Calculated properties

Formula, Symmetry, System, Theory, Remark, Result, experimental value
Au₅AgSb, "P4/mmm, tetragonal", -, HSE06, -, "near-Fermi-level density of states (DOS, window half-width ≈ 0.2 eV) 0.340 states/eV per atom", -
MnNi2Al, P4/mmm, -, PET-OMat-S (machine-learned potential), -, bulk modulus K 156 GPa, -
CuAg₇, "Fm3̄m, cubic", -, PBEsol, -, bulk modulus K 122 GPa, -
KNi₂IO₆, "R3, rhombohedral", -, PBEsol, "not the ground state; doubtful: the run may have ended in a false, metastable or unconverged electronic or spin state", mass per unit volume 5.299 g/cm3; lattice parameter along the a axis 5.305 angstrom; lattice parameter c 14.63 angstrom, -
MgRu₂CoC, "P4/mmm, tetragonal", -, SevenNet-l3i5 (machine-learned potential), -, "elastic tensor component C44 49.00 GPa; Poisson's ratio (Hill) 0.372; speed of sound (longitudinal, polycrystalline) 6.216 km s⁻¹; vt (polycrystal) 2.802 km s⁻¹; θD from the mean sound velocity 406.3 K", -
FeOCl, "P2/c, monoclinic", -, BEEF-vdW, -, V/N 17.4 A^3/atom, FeOCl (Pmmn): volume 16.47 Å³/atom (diffraction)
HfVMoGa₄, "I4̄m2, tetragonal", -, PET-OMAD-S (machine-learned potential), -, bulk modulus K 144 GPa, -
ZnNi₅, "P6/mmm, hexagonal", -, HSE06, doubtful: it includes the strain energy of another functional's geometry, heat of formation 0.12 eV per atom, -
CrSn3, I4/mmm, -, LDA, doubtful: it includes the strain energy of another functional's geometry, heat of formation 0.48 eV per atom, -
Ba2IrO4, I4/mmm, -, PBEsol, -, bulk modulus K 131 GPa, -
PdAu₂InBi, "P3m1, trigonal", -, MACE-MPA-0 (machine-learned potential), without LO-TO splitting, highest phonon wavenumber at q = 0 (without LO–TO splitting) 161 cm^-1, -
Hf₄S₅Te₃, "P3m1, trigonal", -, LDA, -, "near-Fermi-level density of states (DOS, window half-width ≈ 0.4 eV) 0.248 states/eV per atom", -
Sc5Co4Si, P4/mmm, -, r²SCAN, -, heat of formation -0.41 eV per atom, -
Ti3PtB4, Pmmm, on the lattice of V3PtB4, PBEsol, -, "near-Fermi-level density of states (DOS, window half-width ≈ 0.2 eV) 0.366 states/eV per atom", -
Sc₃SnO₂, "P6₃/mmc, hexagonal", +2.25% shear strain between [0001] and [1-100], LDA, -, "near-Fermi-level density of states (DOS, window half-width ≈ 0.4 eV) 0.488 states/eV per atom", -
La₄Cu₄O₄SSe₃, "P4mm, tetragonal", -, PET-MAD-S 1.6 (machine-learned potential), -, V/N 17.7 A^3/atom, -
Mg₂Cd₂ZnS₅, "Imm2, orthorhombic", -, AK13, -, theoretical Eg^dir 3.724 eV, -
MgAl₂SiO₆, "R3̄, rhombohedral", -, r²SCAN, -, hole effective mass mh* harmonically averaged over directions 1.941 m0; Voigt–Reuss–Hill shear modulus 147.7 GPa; E_VRH 359.8 GPa; elastic tensor component C11 452.4 GPa; elastic tensor component C12 120.7 GPa, -
Ta₂CrFe, "P4/mmm, tetragonal", -, PBEsol, -, "near-Fermi-level density of states (DOS, window half-width ≈ 0.4 eV) 0.727 states/eV per atom; spin polarization near EF 12.39 %; largest on-site spin moment 0.398 Bohr magnetons; E − E(Fm3̄m ordering) 3.933 meV/atom", -
ZrTiSi₄, "P1̄, triclinic", +4.5% shear strain between [100] and [010], vdW-DF3-opt2, -, "near-Fermi-level density of states (DOS, window half-width ≈ 0.4 eV) 0.333 states/eV per atom", -
Co4PtNi3, C2/m, -0.75% biaxial strain in the (100) plane, PBEsol, -, "near-Fermi-level density of states (DOS, window half-width ≈ 0.2 eV) 1.129 states/eV per atom; spin polarization near EF -69.36 %; largest on-site spin moment 1.820 Bohr magnetons; elastic strain energy 2.428 meV/atom; average in-plane normal stress (+ tensile, − compressive) -4.001 GPa", -
Zr3Ru4Ge4, Immm, -, PET-OMAD-S (machine-learned potential), -, bulk modulus K 178 GPa, -
As₂SSe₂, "C2/m, monoclinic", -, PET-OMAD-S+D3(BJ) (machine-learned potential), without LO-TO splitting, highest phonon wavenumber at q = 0 (without LO–TO splitting) 295 cm^-1, -
Sc₄RhAu₂Ga, "R3̄m, rhombohedral", at 3 GPa, PBEsol, -, V/N 17.7 A^3/atom, -